Computed values

* D019 Fe3Ga, biaxially strained by -1.5% in the (0001) plane: PBEsol average volume per atom 11.3 A^3/atom; vs lab value: unstrained Fe3Ga (Pm-3m): volume = 12.67 Å³/atom (diffraction)